[EAM (force field)] rhombohedral CuNi₂Co (R3m), uniaxial strain ε = -1.2% along [11-20]: E_strained − E_unstrained = 1.092 meV/atom, uniaxial normal stress (compression negative) = -2.672 GPa
[MACE-MPA-0 (machine-learned potential)] Cd2Sn3O8 (C2/m): enthalpy of formation = -1.63 eV per atom
[HSE06@PBE] tetragonal ZrHf₃O₈ (P-42m), +1.6% biaxial strain parallel to (001): calculated energy gap = 6.09 eV
[DFT-LDA] Na2SnBr3I3 (Fmm2) (remark: doubtful: it relaxed to a cell whose proportions differ from the given one's by over 8%): enthalpy of formation = -1.11 eV per atom
[SevenNet-l3i5+D3(BJ) (machine-learned potential)] monoclinic Bi₃Se₄Br (C2/m), uniaxial strain ε = -1.6% along [010]: volume per atom = 28.1 Å^3/atom
[GGA-PBEsol] beta-Sn3N4 (P63/m), +3% biaxial strain in the (0001) plane: unit-cell parameter a = 9.096 angstrom, c = 3.385 angstrom, theoretical density = 5.643 g/cm^3, mean distance to the closest neighbouring atom = 2.051 angstrom, shortest Sn nearest-neighbour distance = 2.049 angstrom, maximum first-shell bond length around tin = 2.085 angstrom [expt.: unstrained Sn3N4 (γ, spinel, Fd-3m): density 7.42 g/cm³]
[HSE06 hybrid DFT] orthorhombic Pb₈S₇Se (Fmm2): calculated energy gap = 1.60 eV
[GGA-PBEsol] orthorhombic ReW₂NbS₈ (Pmm2), uniaxial strain ε = +0.8% along [001]: harmonic average of the effective mass of holes over crystal directions = 0.706 m₀
[GGA-PBE] trigonal Mo₃WN₄ (P-3m1): density of states within about 0.4 eV of the Fermi energy = 0.396 states/eV per atom
[DFT-LDA] rock salt TiN, uniaxial strain ε = -1% along [001]: N(EF) = 0.386 states/eV per atom, mean Fermi speed = 7.624 10⁵ m/s, E_strained − E_unstrained = 1.932 meV/atom, uniaxial normal stress (compression negative) = -6.956 GPa
[GGA-PBE] trigonal SnSi₅ (P3m1): volume per atom = 22.7 Å^3/atom
[REBO (force field)] MoS₂, ultrathin sheet, uniaxial strain εxx = +1.5%, x ∥ shortest lattice vector (remark: without LO-TO splitting): maximum zone-center phonon frequency (no LO-TO splitting) = 501 cm^-1
[GGA-PBE] hexagonal TaSc₂SbN₄ (P-6m2): density of states within about 0.2 eV of the Fermi energy = 0.220 states/eV per atom
[MACE-MPA-0 (machine-learned potential)] trigonal Pd₅Ru₂Ge₂Si₂ (P3m1): lowest optical phonon frequency at Γ (imaginary shown as negative) = 21.40 cm^-1
[GGA-PBE] monoclinic ZrHfO₄ (Pc): enthalpy of formation = -3.51 eV per atom
[GGA-PBEsol] tetragonal WCaBa₂O₆ (I4/m), -4.5% biaxial strain parallel to (110), zero out-of-plane strain: CBM effective mass = 0.77 m₀
[GGA-PBE] tetragonal Mo₂InAgO₈ (I-4), under 15 GPa: calculated minimum vertical band gap = 0.723 eV
[rev-vdW-DF2] orthorhombic AlBN₂ (Pmmn): CBM effective mass = 0.62 m₀
[GGA-PBEsol] monoclinic Pt₂GeSi (Pm): density of states within about 0.4 eV of the Fermi energy = 0.258 states/eV per atom
[GGA-PBEsol] monoclinic Nb₂Ti₄C₃N₃ (Pm), +1.6% biaxial strain parallel to (001): calculated energy gap = 0.00 eV
[GGA-PBEsol] tetragonal Cu₄CaBaO₄ (I-4m2): calculated minimum vertical band gap = 1.618 eV
[PET-MAD-S 1.6 (machine-learned potential)] zinc-blende CdS (F-43m), at 4 GPa: volume per atom = 23.9 Å^3/atom [expt.: CdS (F-43m) at ambient pressure: volume 24.81 Å³/atom (diffraction)]
[GGA-PBEsol] orthorhombic Nb₂TiCN₂ (Imm2), uniaxial strain ε = +1.5% along [001]: unit-cell parameter a = 3.048 angstrom, lattice constant b = 4.328 angstrom, c = 9.439 angstrom, theoretical density = 7.301 g/cm^3, mean distance to the closest neighbouring atom = 2.144 angstrom, shortest Nb nearest-neighbour distance = 2.165 angstrom
[GGA-PBEsol] orthorhombic NbTiSi₄ (F222): density of states within about 0.2 eV of the Fermi energy = 0.262 states/eV per atom